- CdSiNSb in P3m1, at 1.5 GPa: r2SCAN volume strain εV -1.998 %
- trigonal CaZnSeTe in P3m1: GW (G0W0 from PBE) calculated band gap 2.5 eV
- In3GaTe2S2 in P3m1: PBE+D3(BJ) direction-averaged hole mass mh (harmonic mean) 0.229 m0
- trigonal ordered Ge0.75Si0.25 in P-3m1: Tersoff (force field) lowest q = 0 optical phonon frequency ν_opt (minus sign if imaginary) 78.24 cm⁻¹
- cubic BaTiO3 in Pm-3m: HSE03 calculated minimum vertical band gap 3.038 eV [observed: band gap = 3.41 eV (thermal gap from high-temperature equilibrium conductivity (above 600 C), conductivity minimum vs PO2)]
- Ba3Zr2SnO9 in P4/mmm: PBEsol E_f -3.1 eV/atom
- Hf4W2SiGeO16 in P-4m2: PET-OMat-S (machine-learned potential) (remark: without LO-TO splitting) top zone-centre optical mode 942 cm⁻¹
- AuCl, two-dimensional (2D) nanosheet, -0.5% in-plane biaxial strain: PBE electron affinity χ 3.6 eV
- Mn3WP2As2 in Pm: PET-OMat-S (machine-learned potential) incompressibility 125 GPa
- NaCO2 in P21/c, +0.5% uniaxial strain along [010]: PBEsol V/N 12 A^3/atom [observed: unstrained NaCO2 (P21/c): volume = 11.71 Å³/atom (140 K, diffraction)]
- tetragonal CrTi3ZrN5 in I4mm: PBEsol calculated band gap 0.0 eV
- IrCoGe in P63/mmc: PBEsol E_f -0.1 eV/atom
- hexagonal Zn2InAlO5 in P63/mmc, +2% biaxial strain parallel to (0001): PBEsol V/N 12 A^3/atom
- GeSiO4 in P21: PBEsol minimum first-shell coordination distance d_min of Si 1.619 Å, maximum first-shell bond length around silicon 1.631 Å
- rhombohedral FeF3 in R-3c, +1.5% biaxial strain parallel to (0001): PBE V/N 15 A^3/atom [observed: unstrained FeF3 (R-3c): volume = 12.98 Å³/atom (diffraction)]
- cubic Re2CoGa in Fm-3m: PBE magnetization M 0.3 μB/atom